{"formula": "Mg2Zn3O5", "sg": "Cm, monoclinic", "xc": "SevenNet-0 (machine-learned potential)", "remark": "without LO-TO splitting", "highest Γ-point phonon frequency [cm^-1]": 553}
{"formula": "CuPt-ordered Ga2PAs", "case": "(0001)-plane biaxial strain: +1%", "xc": "MACE-MPA-0 (machine-learned potential)", "remark": "without LO-TO splitting", "highest Γ-point phonon frequency [cm^-1]": 332}
{"formula": "TiHfMoSi6", "sg": "P2", "xc": "PET-MAD-S 1.6 (machine-learned potential)", "remark": "without LO-TO splitting", "highest Γ-point phonon frequency [cm^-1]": 390}
{"formula": "Ge2Y2Te5", "sg": "P-3m1, trigonal", "xc": "rVV10", "remark": "without LO-TO splitting", "highest Γ-point phonon frequency [cm^-1]": 181}
{"formula": "Pb2ZnS2Se", "sg": "Cm, monoclinic", "xc": "PET-MAD-S 1.6 (machine-learned potential)", "remark": "without LO-TO splitting", "highest Γ-point phonon frequency [cm^-1]": 297}
{"formula": "Hf2SSe3", "sg": "P3m1, trigonal", "case": "(0001)-plane biaxial strain: -2%", "xc": "PBE+D3(BJ)", "remark": "without LO-TO splitting", "highest Γ-point phonon frequency [cm^-1]": 315}
{"formula": "SnSi2Ge3", "sg": "Imm2, orthorhombic", "case": "[010] axis strained uniaxially by -2%", "xc": "SevenNet-l3i5 (machine-learned potential)", "remark": "without LO-TO splitting", "highest Γ-point phonon frequency [cm^-1]": 351}
{"formula": "germanium(IV) nitride", "sg": "P31c, trigonal", "xc": "PET-MAD-S 1.6 (machine-learned potential)", "remark": "without LO-TO splitting", "highest Γ-point phonon frequency [cm^-1]": 887, "lab value": "Ge3N4 (Fd-3m): highest zone-centre phonon = 856 cm⁻¹ (powder, Raman spectroscopy)"}
{"formula": "Ti4In2CO", "sg": "P-3m1, trigonal", "xc": "MACE-MPA-0 (machine-learned potential)", "remark": "without LO-TO splitting", "highest Γ-point phonon frequency [cm^-1]": 520}
{"formula": "MgZnSiSe4", "sg": "C2/m", "xc": "SevenNet-0 (machine-learned potential)", "remark": "without LO-TO splitting", "highest Γ-point phonon frequency [cm^-1]": 385}
{"formula": "half-Heusler MgAuSn", "case": "pressure: 1.5 GPa", "xc": "DFT-PBE", "remark": "without LO-TO splitting", "highest Γ-point phonon frequency [cm^-1]": 204}
{"formula": "In3PAs2", "sg": "Imm2, orthorhombic", "xc": "GFN1-xTB (tight binding)", "remark": "without LO-TO splitting", "highest Γ-point phonon frequency [cm^-1]": 326}
{"formula": "Ni2CoInBi", "sg": "P3m1", "xc": "SevenNet-0 (machine-learned potential)", "remark": "doubtful: it relaxed to a cell whose proportions differ from the given one's by over 8%; without LO-TO splitting", "highest Γ-point phonon frequency [cm^-1]": 203}
{"formula": "YGaAl2N4", "sg": "Pm, monoclinic", "xc": "DFT-r2SCAN", "remark": "without LO-TO splitting", "highest Γ-point phonon frequency [cm^-1]": 754}
{"formula": "SnSi4C5", "sg": "P3m1", "case": "+1.5% biaxial strain in the (11-20) plane", "xc": "MACE-MPA-0+D3(BJ) (machine-learned potential)", "remark": "without LO-TO splitting", "highest Γ-point phonon frequency [cm^-1]": 814}
{"formula": "magnesium selenide", "sg": "P63mc, hexagonal", "case": "using the MgS cell parameters", "xc": "DFT-PBE", "remark": "without LO-TO splitting", "highest Γ-point phonon frequency [cm^-1]": 370}
{"formula": "molybdenum diselenide", "case": "two-dimensional crystal, uniaxially strained by +1% along a shortest lattice vector", "xc": "rev-vdW-DF2", "remark": "without LO-TO splitting", "highest Γ-point phonon frequency [cm^-1]": 343}
{"formula": "Li2GaAl3", "sg": "Pmmm, orthorhombic", "xc": "PET-OMat-S (machine-learned potential)", "remark": "without LO-TO splitting", "highest Γ-point phonon frequency [cm^-1]": 510}
{"formula": "Sr4AlSbO8", "sg": "C2/m, monoclinic", "xc": "DFT-PBE", "remark": "without LO-TO splitting", "highest Γ-point phonon frequency [cm^-1]": 741}
{"formula": "HfTi3NbN5", "sg": "I4mm, tetragonal", "xc": "PET-OMat-S (machine-learned potential)", "remark": "without LO-TO splitting", "highest Γ-point phonon frequency [cm^-1]": 602}
{"formula": "tetragonal strontium titanium oxide", "sg": "I4/mcm, tetragonal", "xc": "DFT-PBE", "remark": "without LO-TO splitting", "highest Γ-point phonon frequency [cm^-1]": 790, "lab value": "SrTiO3 (cubic perovskite, Pm-3m): highest zone-centre phonon = 544 cm⁻¹ (single crystal, 300 K, infrared ellipsometry)"}
{"formula": "Pr2PdO4", "sg": "I4/mmm, tetragonal", "xc": "CHGNet 0.3.0 (machine-learned potential)", "remark": "without LO-TO splitting", "highest Γ-point phonon frequency [cm^-1]": 474}
{"formula": "tetragonal hafnium dioxide", "case": "[001] axis strained uniaxially by +1%", "xc": "DFT-PBEsol", "remark": "without LO-TO splitting", "highest Γ-point phonon frequency [cm^-1]": 667, "lab value": "unstrained HfO2 (P21/c): highest zone-centre phonon = 773 cm⁻¹ (Raman scattering)"}
{"formula": "alpha-B", "sg": "R-3m", "case": "+1.5% uniaxial strain along [1-100], other dimensions held", "xc": "CHGNet 0.3.0 (machine-learned potential)", "remark": "without LO-TO splitting", "highest Γ-point phonon frequency [cm^-1]": 955}
{"formula": "tungstic oxide", "sg": "Pm-3m, cubic", "case": "+1.6% (110) biaxial strain, out-of-plane dimension fixed", "xc": "DFT (LDA)", "remark": "without LO-TO splitting", "highest Γ-point phonon frequency [cm^-1]": 550}
{"formula": "CdHgSTe", "sg": "R3m", "case": "+3% biaxial strain in the (0001) plane, other dimensions held", "xc": "Stillinger-Weber (force field)", "remark": "without LO-TO splitting", "highest Γ-point phonon frequency [cm^-1]": 305}
{"formula": "Hg2SSe", "sg": "P3m1, trigonal", "xc": "PET-OMat-S (machine-learned potential)", "remark": "without LO-TO splitting", "highest Γ-point phonon frequency [cm^-1]": 223}
{"formula": "PbCdSSe", "sg": "R3m, rhombohedral", "xc": "DFT-PBEsol", "remark": "without LO-TO splitting", "highest Γ-point phonon frequency [cm^-1]": 203}
{"formula": "La3Ir4Fe4B6", "sg": "Fmm2, orthorhombic", "xc": "SevenNet-0 (machine-learned potential)", "remark": "without LO-TO splitting", "highest Γ-point phonon frequency [cm^-1]": 598}
{"formula": "Al4P2AsSb", "sg": "R3m, rhombohedral", "xc": "GFN1-xTB (tight binding)", "remark": "without LO-TO splitting", "highest Γ-point phonon frequency [cm^-1]": 455}
{"formula": "aluminum arsenide", "case": "pressure: 2 GPa", "xc": "DFT (LDA)", "remark": "without LO-TO splitting", "highest Γ-point phonon frequency [cm^-1]": 371, "lab value": "AlAs (zinc blende, F-43m) at ambient pressure: highest zone-centre phonon = 363 cm⁻¹ (Raman)"}
{"formula": "L12 PdAu3", "sg": "Pm-3m, cubic", "case": "[001] axis strained uniaxially by +1.5%", "xc": "EAM (force field)", "remark": "without LO-TO splitting", "highest Γ-point phonon frequency [cm^-1]": 146}